DFT results

crystal & symmetry & case & method & remark & result & experiment \\
\hline
AlAs$_3$In$_2$ & #139 & - & HSE06 & - & formation energy per atom -0.11 eV/atom & - \\
C$_2$Ge$_3$Si$_5$ & #160 & shear strain of +4.5% between the [11$\bar{2}$0] and [1$\bar{1}$00] directions & r2SCAN & - & average DOS within approximately ±0.2 eV of the Fermi level 0.118 states/eV per atom; strain energy per atom 5.614 meV atom⁻¹; shear stress σ$_s$ 2.617 GPa & - \\
MgTiIrGa & F-43m & - & SCAN & - & reciprocal of the direction-averaged inverse hole effective mass 0.671 mₑ & - \\
Al$_4$MnNi$_2$Ru & #123 & - & RPA@PBEsol & doubtful: it includes the strain energy of another functional's geometry & formation energy per atom -0.53 eV/atom & - \\
Cl$_6$Cs$_2$RhTl & #225 & - & r2SCAN & - & Poisson's ratio (Hill) 0.296; v$_L$ (polycrystal) 2.992 km/s; transverse elastic wave velocity in the polycrystal 1.610 km/s; Debye temperature derived from elastic moduli 171.5 K & - \\
Al$_2$CoCu$_2$Ir & #12 & - & LDA & doubtful: the cells may differ in a second way, such as a distortion that only some of them made, so their differences needn't come from the stated change & average DOS within approximately ±0.2 eV of the Fermi level 0.553 states/eV per atom & - \\
Al$_7$CoMoW$_2$ & #8 & - & PBEsol & - & Debye temperature derived from elastic moduli 448.1 K & - \\
AlMo$_8$NiTi$_2$ & #2 & P = 9 GPa & MVS & - & average DOS within approximately ±0.4 eV of the Fermi level 0.902 states/eV per atom & - \\
Fe$_4$GaGeNi$_2$ & #115 & - & MACE-MPA-0 (machine-learned potential) & without LO-TO splitting & highest-frequency Γ mode without LO–TO splitting 255 1/cm & - \\
In$_2$SSn & #122 & +1.5% isotropic strain within the (001) plane & r2SCAN & - & strain along the (001) plane normal -1.706 % & - \\
In7Te & Fm-3m & +1.5% uniaxial strain along [110] & r2SCAN & doubtful: the k-mesh, or the interpolation on it, may be too coarse & ρ 6.927 g/cm³; average nearest-neighbor distance 3.392 angstrom; shortest In–neighbor distance in the first coordination shell 3.392 angstrom; longest In–X distance (X = first-shell neighbor) 3.451 angstrom; average lateral strain -0.536 % & - \\
Cd$_2$GaLiSSe$_3$ & #8 & Cm ordering, 67% unlike pairs & HSE06 & - & calculated E$_g$ 2.46 eV & - \\
Cu2InMnSe4 & I-42m & - & HSE06 & - & largest on-site spin moment 4.277 Bohr magnetons & - \\
Mg$_4$S$_{10}$SeTe & #2 & - & r2SCAN & - & unit cell dimension a 6.571 angstrom; unit cell dimension b 6.825 angstrom; lattice parameter c 8.772 angstrom; ρ 3.050 g/cm³; average nearest-neighbor distance 2.359 angstrom; shortest Mg–neighbor distance in the first coordination shell 2.462 angstrom & - \\
Au$_3$Ca$_2$Co & #12 & - & PBEsol+DMFT & - & maximum long-time d-shell magnetic moment in the paramagnetic phase 0.739 Bohr magnetons; maximum short-time (τ = 0) d-shell moment 1.484 Bohr magnetons; m*/m$_{band}$ 1.716 & - \\
CsZn2I5 & C2 & - & PBEsol & - & incompressibility 8 GPa & - \\
Bi$_2$O$_6$U & #164 & biaxially strained by +1.5% in the (0001) plane, cell otherwise fixed & DSH & - & calculated E$_g$^dir 3.873 eV & - \\
alpha-tungsten monoboride & #141 & +0.5% isotropic strain within the (110) plane & r2SCAN & - & V/N 10.4 Å^3/atom & unstrained WB (I41/amd): volume 10.27 Å³/atom (diffraction) \\
NbSe$_2$Te$_2$Ti & #12 & - & MACE-MPA-0 (machine-learned potential) & doubtful: it includes the strain energy of another functional's geometry & formation energy per atom -0.75 eV/atom & - \\
MoO$_6$W & #99 & -0.8% [110] uniaxial strain & r2SCAN & - & strain energy per atom 1.326 meV atom⁻¹; uniaxial tensile stress (negative in compression) -3.631 GPa & - \\
Fe$_2$Ge$_2$Mg$_2$N & #12 & +0.5% isotropic strain within the (010) plane & PBEsol & - & V/N 14.1 Å^3/atom & - \\
CsZn4Bi2As & P4/mmm & - & PBEsol & doubtful: the cell is unstable against strain in DFT & elastic constant C$_{11}$ 19.30 GPa; elastic constant C$_{12}$ 45.72 GPa; elastic constant C$_{13}$ 23.82 GPa; elastic constant C$_{33}$ 26.11 GPa; elastic constant C$_{44}$ 15.45 GPa & - \\
Al$_3$Rh & #194 & - & r2SCAN & - & average DOS within approximately ±0.2 eV of the Fermi level 0.171 states/eV per atom; G$_{VRH}$ 68.64 GPa; VRH Young's modulus 178.5 GPa; elastic constant C$_{11}$ 260.9 GPa; elastic constant C$_{12}$ 154.4 GPa; elastic constant C$_{13}$ 47.02 GPa & - \\
Ag$_2$PbS$_3$ & #9 & - & PET-OMat-S (machine-learned potential) & - & G$_{VRH}$ 9.61 GPa; VRH Young's modulus 27.01 GPa; Poisson's ratio (Hill) 0.405; v$_L$ (polycrystal) 3.293 km/s; transverse elastic wave velocity in the polycrystal 1.318 km/s; Debye temperature derived from elastic moduli 150.1 K & - \\